Simulation summary

Formula & Space group & System & Functional & Remark & Volume per atom [Å³/atom] & experiment \\
\hline
Cu₂S (copper(I) sulfide) & Pn3̄m, cubic & - & revPBE & - & 21.2 & Cu2S (P43212): volume = 15.02 Å³/atom (diffraction) \\
Sr₂TiSnO₆ & I4/m, tetragonal & - & rigid-ion Morse (force field) & doubtful & 12.7 & - \\
thortveitite-type magnesium pyroarsenate & C2/m, monoclinic & -3% biaxial strain in the (010) plane & PET-OMat-S (machine-learned potential) & - & 12.0 & unstrained Mg2As2O7 (C2/m): volume = 11.77 Å³/atom (diffraction) \\
ScSn₂ & Fd3̄m, cubic & - & PET-MAD-S 1.6 (machine-learned potential) & - & 25.3 & - \\
ScAlN₂ & P3m1, trigonal & at 15 GPa & DFT (PBE) & - & 11.1 & - \\
NbW2MoS8 & Pmm2 & +2% biaxial strain in the (010) plane & PBE+D3(BJ) & - & 18.2 & - \\
C11b niobium disilicide & - & - & PET-OMat-S (machine-learned potential) & - & 14.9 & NbSi2 (P6222): volume = 14.60 Å³/atom (diffraction) \\
FeCoPtNi & Pmmm, orthorhombic & -2% biaxial strain in the (001) plane & DFT (PBE) & - & 12.2 & - \\
PrMn₈Co₄ & I4/mmm, tetragonal & - & DFT (PBE) & - & 12.8 & - \\
FeCoNi & I4mm, tetragonal & - & EAM (force field) & - & 11.2 & - \\
In₃GaP₄ & Pmmm, orthorhombic & - & DFT (PBEsol) & - & 19.9 & - \\
ThPt2Ge2 & P4/nmm & - & DFT (r2SCAN) & - & 19.1 & - \\
GaAl₃N₄ & P3m1, trigonal & -1.5% biaxial strain in the (0001) plane & DFT (PBEsol) & - & 10.5 & - \\
cubic hafnia & Fm3̄m, cubic & - & r2SCAN+rVV10 & - & 10.6 & volume = 11.15 Å³/atom (diffraction) \\
alpha-quartz SiO2 & P3221 & - & DFT (PBEsol) & - & 12.9 & volume = 12.56 Å³/atom (diffraction) \\
Y₂Al₂GeSi & C2/m, monoclinic & -1.5% biaxial strain in the (100) plane & DFT (PBE) & - & 19.6 & - \\
BaSc₂Si₂O₈ & P3̄, trigonal & - & DFT (PBEsol) & - & 16.4 & - \\
beta-vanadium(V) oxide & - & - & CHGNet 0.3.0+D3(BJ) (machine-learned potential) & doubtful: it relaxed to a cell whose proportions differ from the given one's by over 8% & 11.2 & V2O5 (Pmmn): volume = 12.91 Å³/atom (diffraction) \\
CsLuC2O6 & C2/c & +2% uniaxial strain along [100] & DFT (r2SCAN) & - & 15.3 & - \\
Ni3ISn2N & R3m & - & DFT (PBEsol) & - & 17.0 & - \\
Pd4S5F3 & Imm2 & at 12 GPa & CHGNet 0.3.0 (machine-learned potential) & - & 15.2 & - \\
TiGe & F-43m & - & DFT (PBEsol) & - & 23.9 & - \\
La₄InSnSi₄ & P4/m, tetragonal & at 3 GPa & PET-OMAD-S (machine-learned potential) & - & 23.2 & - \\
Ba₂ZnH₆ & I4/mmm, tetragonal & - & DFT (PBEsol) & - & 13.1 & - \\
CoCuSbP & P3m1, trigonal & +1% biaxial strain in the (11-20) plane & SevenNet-0 (machine-learned potential) & - & 15.8 & - \\
MnP-type nickel germanide & - & -1% uniaxial strain along [001] & DFT (LDA) & - & 12.7 & unstrained NiGe (Pnma): volume = 13.40 Å³/atom (diffraction) \\
L10 AuCu & P4/mmm, tetragonal & - & WC & - & 14.3 & volume = 14.39 Å³/atom (diffraction) \\
Sn₂Si₃ & R3̄m, rhombohedral & - & GFN1-xTB (tight binding) & - & 26.1 & - \\
YInAlN₃ & P3m1, trigonal & - & PET-OMAD-S (machine-learned potential) & - & 11.7 & - \\
rocksalt lead telluride & Fm3̄m, cubic & - & DFT (PBE) & - & 35.7 & volume = 29.18 Å³/atom (diffraction) \\
NaBiS₂ (sodium bismuth sulfide) & R3̄m, rhombohedral & +3% uniaxial strain along [11-20] & DFT (PBE) & - & 24.8 & - \\
Sb8Se3Te & P3m1 & - & PET-OMat-S (machine-learned potential) & - & 29.8 & - \\